First-principles data

crystal; symmetry; system; functional; remark; result; observed
SrAu3Sn2; C2/m; (001) surface, 13.2 Å film; r²SCAN; -; electronic density of states near the Fermi level (within about 0.2 eV) 0.308 states/eV per atom; -
Cu2Al3; P-3m1; Fe substituting for Al (11-fold site), 1 in 18; LDA; -; "electronic density of states near the Fermi level (within about 0.4 eV) 0.312 states/eV per atom; DOS spin polarization near EF -20.78 %; total spin moment per cell 1.683 Bohr magnetons; largest atomic spin magnetic moment 1.816 Bohr magnetons"; -
Ti2CSb; P63/mmc; (11-20) surface, 8.0 Å film; PBEsol; -; WF 4.1 eV; -
Ga6Se5S; Cm, #8; ultrathin sheet, 1-layer; HSE06+D3(BJ); doubtful; conduction band minimum below the vacuum level 3.4 eV; -
Ba2Au3Zn4Al; P-4m2; -; HSE06; -; electronic density of states near the Fermi level (within about 0.4 eV) 0.426 states/eV per atom; -
PdCd; P4/mmm; neutral Cd vacancy, 32-atom cell; r²SCAN; -; "mean outward NN displacement Δr around the defect -0.037 Å; largest displacement of a host atom 0.121 Å"; -
HfNbCSn; P-3m1, #164; (11-20) facet, 4.9 Å thick film; SG4; doubtful: it includes the strain energy of another functional's geometry; γ_surf 2.4 J m-2; -
delafossite CuGaO2; -; -; GW (G₀W₀@r2SCAN); -; "calculated largest Eg near the Fermi energy 2.290 eV; calculated HOMO-LUMO gap 2.290 eV"; band gap = 2.55 eV (powder, optical absorption)
In4GaP2As3; C2, #5; (100) facet, 14.0 Å thick film; HSE06; -; calculated min. direct gap 1.639 eV; -
ZrRhCuSi2; I-4m2, #119; V(Cu)⁰, supercell of 25 atoms; HISS; -; electronic density of states near the Fermi level (within about 0.4 eV) 0.354 states/eV per atom; -
Hf3Zr3Ti2N8; Cm, #8; V(N)⁰ (next to 2 Hf, 2 Ti and 2 Zr), supercell of 48 atoms; WC; -; electronic density of states near the Fermi level (within about 0.4 eV) 0.370 states/eV per atom; -
TiNb2Ru3; P-3m1, #164; (10-10) facet, 7.6 Å thick film; vdW-DF3-opt2; -; electronic density of states near the Fermi level (within about 0.2 eV) 0.873 states/eV per atom; -
Ca2Zn2P3; P-1, #2; -; HSE06; -; "calculated largest Eg near the Fermi energy 1.009 eV; calculated HOMO-LUMO gap 1.009 eV"; -
MoNi2Zn; P4/mmm, #123; (110) facet, 9.3 Å thick film; r2SCAN+rVV10; -; WF 4.6 eV; -
CrPt5As; P4/mmm, #123; V(Pt)⁰ (12-fold site), supercell of 28 atoms; r²SCAN; -; "electronic density of states near the Fermi level (within about 0.4 eV) 0.657 states/eV per atom; DOS spin polarization near EF 58.01 %; total spin moment per cell 13.48 Bohr magnetons; largest atomic spin magnetic moment 3.304 Bohr magnetons"; -
La2Cu3MnGe4; C222, #21; In(Ge) (site 1 of 3), 1/12 substitution; PBEsol+DMFT; -; "largest lasting magnetic moment of any d shell in the paramagnetic regime 3.398 Bohr magnetons; maximum short-time (τ = 0) d-shell moment 3.570 Bohr magnetons"; -